Simulation summary

We ran r2SCAN+rVV10 on wurtzite MgTe (P63mc) and found that its heat of formation is -1.03 eV atom⁻¹. When MgTe (P63mc) is measured, the formation enthalpy is -208 kJ/mol (powder, tabulated experimental enthalpy). When MoSi2N4 (P63/mmc) is calculated with r2SCAN+rVV10, the heat of formation is -1.16 eV atom⁻¹. We ran GGA-PBEsol on cubic SrNd₃Te₄ (Pm3̄m) and found that its heat of formation is -1.50 eV atom⁻¹. When orthorhombic PbW₂Re₂O₁₂ (Fmmm) is calculated with r²SCAN, the heat of formation is -1.93 eV atom⁻¹. We ran r²SCAN on SnGe2O6 (Pbcn) and found that its heat of formation is -1.80 eV atom⁻¹. When orthorhombic Zn₃NiO₄ (Cmc2₁) is calculated with r2SCAN+U, the heat of formation is -1.50 eV atom⁻¹. When Bi2AsS2 (C2/m) is calculated with r2SCAN+rVV10, the heat of formation is -0.30 eV atom⁻¹. When Y3GeS2 (Immm) is calculated with r²SCAN, the heat of formation is -1.94 eV atom⁻¹.